Calculated properties

Sc2H3P3O9 in P63/m, hexagonal (+2.4% equibiaxial strain in (0001)) was studied in DFT-PBE, where its lattice constant a equals 8.748 Å, its lattice constant c equals 7.765 Å, its density equals 2.129 g/cm³, its mean distance to the nearest neighbour equals 1.552 Å, its shortest distance from O to its first shell of neighbours equals 1.532 Å and its longest distance from O to its first shell of neighbours equals 1.558 Å. Experimentally, unstrained Sc2H3P3O9 (P63/m) has a = 8.306, c = 7.697 Å (293 K, diffraction).

Within PET-MAD-S 1.6 (machine-learned potential), orthorhombic tridymite (silica) in C2221, orthorhombic is found to have a volume of 14.8 Å³/atom. In the lab, SiO2 (C2221) shows a volume of 15.08 Å³/atom (diffraction).

cubic lead zirconate was studied in PBE0, where its theoretical smallest direct gap equals 4.149 eV.

PbSnHf2O6 in P4/mmm, tetragonal was studied in DFT-PBEsol, where its volume equals 13.8 Å³/atom.

Within PBEsol+D3, wurtzite ZnSe in P63mc (+1.2% biaxial strain in the (10-10) plane) is found to have an energy relative to the unstrained cell of 2.229 meV/atom and a mean in-plane stress, positive in tension of 1.270 GPa.

Within HSEsol, Mn4O3S3 in R32 (+3% biaxial strain in the (0001) plane, other dimensions held) is found to have a net moment of 0.00 μB/atom.

Within DFT-PBEsol, TiO2 (titanium dioxide) in Fd-3m, cubic (+2.4% biaxial (001) strain at constant perpendicular cell length) (remark: doubtful) is found to have a hole mass (harmonic mean over directions) of 1.301 m_e. Experimentally, unstrained TiO2 (anatase, I41/amd) has a hole mass of 0.8 m_e.

Within DFT-r2SCAN, Ca2TiMnO6 in P4/mmm, tetragonal (remark: not the ground state; doubtful: it includes the strain energy of another functional's geometry) is found to have an energy of formation of -2.98 eV/atom.

Fe5Co3 in C2/m, monoclinic (+2.4% biaxial (001) strain at constant perpendicular cell length) was studied in DFT-PBEsol, where its mean distance to the nearest neighbour equals 2.429 Å, its shortest distance from Fe to its first shell of neighbours equals 2.426 Å and its longest distance from Fe to its first shell of neighbours equals 2.486 Å.

Within DFT-PBE, SnSi5C6 in P3m1, trigonal (under uniaxial strain of +2.4% in the [0001] direction) is found to have a mean electron mass of 0.45 m_e.

Within DFT-PBE, W3O8 in Cmmm, orthorhombic (-1.5% equibiaxial strain in (001)) is found to have a volume of 11.3 Å³/atom.

Within DFT-PBEsol, Mg3FeF8 in Cmmm (+1.8% shear strain between [010] and [100]) is found to have a largest spin moment on one atom of 3.555 μB, an energy relative to the unstrained cell of 0.181 meV/atom and a shear stress of 0.322 GPa.

Within DFT-PBE, NiAs-type MoN in P63/mmc (+3% shear strain between [0001] and [11-20]) (remark: doubtful: the run may have ended in a false, metastable or unconverged electronic or spin state) is found to have a density of states within about 0.2 eV of the Fermi level of 0.473 states/eV per atom and a mean Fermi velocity of 7.763 10⁵ m/s.

anatase-type tin dioxide in I41/amd, tetragonal was studied in DFT-PBEsol, where its volume equals 13.8 Å³/atom. In the lab, SnO2 (P42/mnm) shows a volume of 11.92 Å³/atom (diffraction).

Mg2CdZnO4 in P4mm, tetragonal was studied in DFT (LDA) (remark: doubtful: it includes the strain energy of another functional's geometry), where its energy of formation equals -1.65 eV/atom.

Within DFT-PBEsol, Cr3FeO6 in R3, rhombohedral is found to have a largest spin moment on one atom of 3.993 μB.

Within DFT-PBEsol, NbWGe2Si2 in Amm2, orthorhombic is found to have a density of states within about 0.2 eV of the Fermi level of 0.269 states/eV per atom.

Within SCAN, bct Sn in I4/mmm (-3.6% uniaxial strain along [100], other dimensions held) is found to have a theoretical band gap of 0.00 eV. Experiment gives unstrained Sn (α, Fd-3m) a band gap of 0.0 eV (0 K).

Within PET-MAD-S 1.6+D3(BJ) (machine-learned potential), AuCl (gold(I) chloride) in P63mc, hexagonal is found to have a volume of 21.5 Å³/atom.

Within MACE-MPA-0 (machine-learned potential), Li2SnN2 in P-3m1 is found to have a volume of 10.4 Å³/atom.

Within DFT-PBE, Zr2Co2PSb in R3m, rhombohedral (remark: without LO-TO splitting) is found to have a top optical phonon of 286 cm-1.

MoFeCuZn in P4mm was studied in PET-OMat-S (machine-learned potential), where its shear modulus (Hill average) equals 58.31 GPa, its Young's modulus (Hill average) equals 155.5 GPa, its elastic constant C11 equals 259.5 GPa, its elastic constant C12 equals 82.78 GPa, its elastic constant C13 equals 132.6 GPa and its elastic constant C33 equals 189.2 GPa.

Within SevenNet-0 (machine-learned potential), MgHg3Zn4S8 in Pm is found to have a bulk modulus of 56 GPa.

Within DFT-r2SCAN, Cd2HgS3 in I-4m2, tetragonal (-1% equibiaxial strain in (001)) is found to have a theoretical band gap of 0.87 eV.